crystal; symmetry; case; functional; remark; result; experiment
V5CuSi2; P-4m2; -; PET-OMat-S (machine-learned potential); -; lowest optical phonon at the zone centre (negative if imaginary) 109.0 cm⁻¹; -
AuCuFe2O4; P-6m2; (0001) biaxial strain, ε = -2.4%; DFT-LDA; -; "density of states within about 0.2 eV of the Fermi level 1.097 states/eV per atom; spin polarisation near the Fermi level -70.62 %; largest spin moment on one atom 1.313 μB"; -
SiAs; Pnnm; P = 8 GPa; PBEsol+D3(BJ); -; volume 18 Å³/atom; -
ScSnCl5; Immm; -; PET-MAD-S 1.6 (machine-learned potential); without LO-TO splitting; top optical phonon 301 cm-1; -
TlYbS2; P63/mmc; -; r2SCAN meta-GGA; -; "elastic constant C13 30.83 GPa; elastic constant C33 97.24 GPa; elastic constant C44 24.71 GPa; Poisson's ratio (Hill average) 0.268; longitudinal speed of sound in a polycrystal 3.535 km/s; transverse speed of sound in a polycrystal 1.991 km/s"; -
Se3S; C2; C2-type order, 0% pairs of dissimilar atoms; HSE06+D3; -; "density 3.629 g/cm³; mean distance to the nearest neighbour 2.196 Å; lattice constant a 11.28 Å; lattice constant b 8.798 Å; lattice constant c 5.586 Å; β of the conventional cell 117.4 °"; -
La3LuBiSb3; Amm2; (001) biaxial strain, ε = -0.75%; BEEF-vdW; -; density of states within about 0.2 eV of the Fermi level 0.128 states/eV per atom; -
IrCo2AgAl4; C2; -; r2SCAN meta-GGA; doubtful: it includes the strain energy of another functional's geometry; energy relative to the R-3m order -6.681 meV/atom; -
ordered In0.5Ga0.5Sb; R-3m; -; DFT (PBEsol); without LO-TO splitting; top optical phonon 121 cm-1; -
ZnIn4As4S; R3m; -; HSE06 hybrid DFT; -; volume 27 Å³/atom; -
Ca3Mg; Cmcm; +0.75% uniaxial deformation along [001]; PET-OMat-S (machine-learned potential); -; "energy relative to the unstrained cell 0.092 meV/atom; uniaxial stress, positive in tension 0.097 GPa"; -
AuAg; P4/nmm; -; r2SCAN meta-GGA; -; energy of formation 0.0 eV/atom; Ag0.5Au0.5 (alloy, Fm-3m): formation enthalpy = -0.95 kcal/mol (solid solution)
Ba3ZrTi2O9; Amm2; (001) biaxial strain, ε = +1%; HSE06 hybrid DFT; -; calculated smallest direct gap 3.661 eV; -
ZrTe5; Cmcm; -0.75% uniaxial deformation along [001]; r²SCAN+D3(BJ); -; calculated band gap 0.0 eV; unstrained ZrTe5 (orthorhombic Cmcm): band gap = 0.01 eV (single crystal, 2 K, magneto-optical transmission)
TiGe2SiO8; Cmmm; on the lattice of SnGe2SiO8; DFT (PBEsol); -; calculated band gap 1.5 eV; -
Cd3Hg3TeS3Se2; Cm; -; SevenNet-l3i5 (machine-learned potential); without LO-TO splitting; top optical phonon 251 cm-1; -
PbMn4Se2Te3; I-4m2; -; DFT (PBEsol); -; volume 30 Å³/atom; -
CoNi2Pd2Cu3; P4mm; -; DFT (PBEsol); -; "density 10.13 g/cm³; mean distance to the nearest neighbour 2.470 Å; lattice constant a 3.740 Å; lattice constant c 6.799 Å; mean distance from the Co site to its 12 nearest neighbours 2.556 Å"; -
Li3InSc8Ni4; I4/mmm; -; PET-OMat-S (machine-learned potential); -; lowest optical phonon at the zone centre (negative if imaginary) 58.22 cm⁻¹; -
Y4RuNi3; I4/mmm; I4/mmm-type order, 50% pairs of dissimilar atoms; r²SCAN+rVV10; -; energy of formation -0.3 eV/atom; -
CeSeF; P6_3/mmc; -; DFT (PBEsol); -; "spin polarisation near the Fermi level 97.30 %; largest spin moment on one atom 0.883 μB"; -
WTa2S4Se2; P-6m2; -; rSCAN; -; calculated band gap 0.0 eV; -
purple plague (AuAl2); Fm-3m; -1% biaxial strain in the (111) plane; MACE-MPA-0 (machine-learned potential); -; "energy relative to the unstrained cell 2.389 meV/atom; mean in-plane stress, positive in tension -2.079 GPa"; -
Cu2Ni3Sn2; Cm; +3% shear deformation between [100] and [010]; PET-OMat-S (machine-learned potential); -; "energy relative to the unstrained cell 1.015 meV/atom; shear stress 0.678 GPa"; -